We ran DFT (PBEsol) on M'-YTaO4 (+1% [001] uniaxial strain) and found that its elastic strain energy is 0.830 meV per atom and its longitudinal stress in uniaxial tension (+) or compression (−) is 2.349 GPa.
We ran PET-OMAD-S (machine-learned potential) on cubic K3Sb (pressure: 3 GPa) and found that its lowest zone-center optical phonon frequency (negative if imaginary) is 86.56 1/cm.
When ordered W0.5Mo0.5SeTe (space group P-6m2) (under biaxial strain of +1.5% in the (0001) plane) is calculated with PET-OMat-S+D3(BJ) (machine-learned potential), the atomic volume is 22.4 Å³ per atom.
We ran r2SCAN meta-GGA on Ta5W2C7 (space group R-3m) (pressure: 10 GPa) and found that its atomic volume is 10.6 Å³ per atom.
When unstrained Co0.5Pd0.5 (alloy, Fm-3m) is measured, the ordered moment is 1.97 μB (for Co, magnetic diffuse neutron scattering). We ran DFT (PBE) on CoPd (space group R-3m) (+0.75% [0001] uniaxial strain) and found that its density of states within about 0.2 eV of the Fermi energy is 1.167 states/eV per atom, its average Fermi velocity is 3.396 10⁵ m/s, its spin polarization near EF is -75.22 %, its largest on-site spin moment is 1.927 μ_B, its elastic strain energy is 0.646 meV per atom and its longitudinal stress in uniaxial tension (+) or compression (−) is 2.115 GPa.
When ScAl2B3N6 (space group P-6m2) (at the lattice parameters of GaAl2B3N6) is calculated with DFT-LDA, the density of states within about 0.4 eV of the Fermi energy is 0.152 states/eV per atom.
We ran DFT (PBEsol) on HfZr2GeO8 (space group Amm2) (pressure: 4.5 GPa) and found that its calculated energy band gap is 2.64 eV.
We ran DFT (PBE) on FeCo2 (space group P-3m1) (remark: doubtful: it includes the strain energy of another functional's geometry) and found that its ΔEf is 0.06 eV/atom.
We ran LAK on LaCu2Ge2 (space group I4/mmm) and found that its density of states within about 0.2 eV of the Fermi energy is 0.270 states/eV per atom.
In the lab, GeO2 (phase not stated) shows a formation enthalpy of -1.9 eV/atom (298 K). When beta-quartz GeO2 (space group P6222) is calculated with DFT-LDA (remark: doubtful: it includes the strain energy of another functional's geometry), the ΔEf is -1.75 eV/atom.
When In3P2Sb (space group I-4m2) is calculated with DFT (PBE), the modulus of rigidity (Hill average) is 25.15 GPa, the Young's modulus (Voigt–Reuss–Hill average) is 64.66 GPa, the elastic stiffness c11 is 88.51 GPa, the elastic stiffness c12 is 24.13 GPa, the elastic stiffness c13 is 38.51 GPa and the elastic stiffness c33 is 72.21 GPa.
When VSTe (space group P-3m1) (at the lattice parameters of MoSTe) is calculated with r²SCAN+rVV10, the density of states within about 0.2 eV of the Fermi energy is 0.189 states/eV per atom, the spin polarization near EF is -51.15 % and the largest on-site spin moment is 0.936 μ_B.